## CuYO3 (Pbcm, No. 57), mercury incorporated on the copper sublattice, 1 out of 8
LDA+U results
remark: doubtful
calculated largest spacing between adjacent energy levels near the Fermi level: 0.430 eV

## InAl4N5 (Imm2), neutral Al vacancy (site 1 of 2), 50-atom cell
DD-RSH-CAM results
remark: doubtful
calculated largest spacing between adjacent energy levels near the Fermi level: 1.852 eV
experimental value: Al0.8In0.2N (alloy, P63mc): band gap = 4.24 eV (film, along c, 300 K, spectroscopic ellipsometry)

## tetragonal SrTiO3 (I4/mcm)
HSE06 results
calculated largest spacing between adjacent energy levels near the Fermi level: 3.317 eV
calculated occupied-unoccupied gap: 3.317 eV
experimental value: band gap = 3.26 eV (perovskite, single crystal, 3 K, optical absorption)

## Sr3Fe3Si2SbO14 (P321)
r2SCAN+rVV10 results
remark: not the ground state
calculated largest spacing between adjacent energy levels near the Fermi level: 1.765 eV
calculated occupied-unoccupied gap: 1.765 eV

## Cd6S4SeTe (R3, No. 146)
HSE06 results
calculated largest spacing between adjacent energy levels near the Fermi level: 1.705 eV
calculated occupied-unoccupied gap: 1.705 eV

## Ga2Na2GeS6 (Fdd2, No. 43), lead incorporated on the germanium sublattice, 1 out of 4
sX-LDA results
calculated largest spacing between adjacent energy levels near the Fermi level: 2.483 eV
calculated occupied-unoccupied gap: 2.483 eV
experimental value: undoped Ga2Na2GeS6 (orthorhombic, Fdd2): band gap = 3.1 eV

## Mo2VCsO8 (P-3, No. 147)
PBEsol results
calculated largest spacing between adjacent energy levels near the Fermi level: 2.043 eV
calculated occupied-unoccupied gap: 0.000 eV

## thortveitite-type scandium digermanate, silicon incorporated on the germanium sublattice, 1 out of 6
PBEsol results
calculated largest spacing between adjacent energy levels near the Fermi level: 4.425 eV
calculated occupied-unoccupied gap: 4.425 eV

## AlGa3P3As (Pmm2, No. 25), neutral vacancy on the arsenic sublattice, supercell size: 32 atoms
LDA results
remark: doubtful: the moment doesn't fit the electron count, so bands are partly filled on this k-mesh
calculated largest spacing between adjacent energy levels near the Fermi level: 0.284 eV
calculated occupied-unoccupied gap: 0.000 eV

## In2Sc2Y3N7 (Imm2, No. 44), neutral vacancy on the nitrogen sublattice (site 2 of 7), supercell size: 28 atoms
HSE06 results
calculated largest spacing between adjacent energy levels near the Fermi level: 0.863 eV
calculated occupied-unoccupied gap: 0.000 eV

## AlGa2In5N8 (P3m1, No. 156)
DD-r2SCANH results
calculated largest spacing between adjacent energy levels near the Fermi level: 1.389 eV
calculated occupied-unoccupied gap: 1.389 eV

## IrFr3F6 (Fm-3m, No. 225), neutral oxygen in an interstitial position, supercell size: 30 atoms
RS-DDH results
calculated largest spacing between adjacent energy levels near the Fermi level: 4.352 eV
calculated occupied-unoccupied gap: 0.222 eV
total magnetization of the cell: 2 Bohr magnetons

## Mn2Ca2O2SSe (P1, No. 1), neutral vacancy on the oxygen sublattice (site 2 of 2), supercell size: 32 atoms
r2SCAN+rVV10 results
calculated largest spacing between adjacent energy levels near the Fermi level: 1.687 eV
calculated occupied-unoccupied gap: 1.687 eV

## VSr3Si2O8 (P-3m1, No. 164)
CAM-B3LYP results
calculated largest spacing between adjacent energy levels near the Fermi level: 6.610 eV
calculated occupied-unoccupied gap: 6.610 eV
maximum spin magnetic moment on a single atom: 2.400 Bohr magnetons

## Ba2HfSe4 (P21/m), Zr substituting for Hf, 1 in 4
HSE06 results
calculated largest spacing between adjacent energy levels near the Fermi level: 2.926 eV
calculated occupied-unoccupied gap: 2.926 eV

## CaNa2GeBr6 (R3, No. 146)
revPBE0 results
calculated largest spacing between adjacent energy levels near the Fermi level: 5.162 eV
calculated occupied-unoccupied gap: 5.162 eV

## Li9NS3 (Pm-3m, No. 221)
LDA (VWN) results
calculated largest spacing between adjacent energy levels near the Fermi level: 2.376 eV
calculated occupied-unoccupied gap: 2.376 eV

## GaIn2P2As (Pm, No. 6), neutral vacancy on the gallium sublattice (next to 1 As and 3 P), supercell size: 24 atoms
MS-PBEl results
calculated largest spacing between adjacent energy levels near the Fermi level: 0.654 eV
calculated occupied-unoccupied gap: 0.000 eV

## Zn3S2Te (R3m, No. 160), aluminum incorporated on the zinc sublattice (next to 3 S and 1 Te), 1 out of 12
PBEsol results
calculated largest spacing between adjacent energy levels near the Fermi level: 0.275 eV
calculated occupied-unoccupied gap: 0.000 eV

## Rb2MgCdF6 (P4/mmm), O substituting for F (next to 2 Cd), 1 in 18
r2SCAN results
remark: doubtful
calculated largest spacing between adjacent energy levels near the Fermi level: 3.414 eV

## calcium monoaluminate (CaAl2O4) (P21/m, No. 11)
HSE06 results
calculated largest spacing between adjacent energy levels near the Fermi level: 6.778 eV
calculated occupied-unoccupied gap: 6.778 eV

## gallium monosulfide (GaS) (R-3m, No. 166), silicon incorporated on the sulfur sublattice, 1 out of 14
HSE06 results
remark: doubtful
calculated largest spacing between adjacent energy levels near the Fermi level: 0.953 eV
experimental value: GaS (3-layer polytype, R-3m): band gap = 2.55 eV (film, room-temperature photoluminescence)

## red lead (Pb3O4)
LMBJ results
calculated largest spacing between adjacent energy levels near the Fermi level: 1.947 eV
calculated occupied-unoccupied gap: 1.947 eV
experimental value: band gap = 2.1 eV (n-type)

## dolomite-type BaB2SnO6, indium incorporated on the tin sublattice, 1 out of 4
HSE06 results
calculated largest spacing between adjacent energy levels near the Fermi level: 5.204 eV
calculated occupied-unoccupied gap: 0.000 eV
total magnetization of the cell: 1 Bohr magnetons
maximum spin magnetic moment on a single atom: 0.096 Bohr magnetons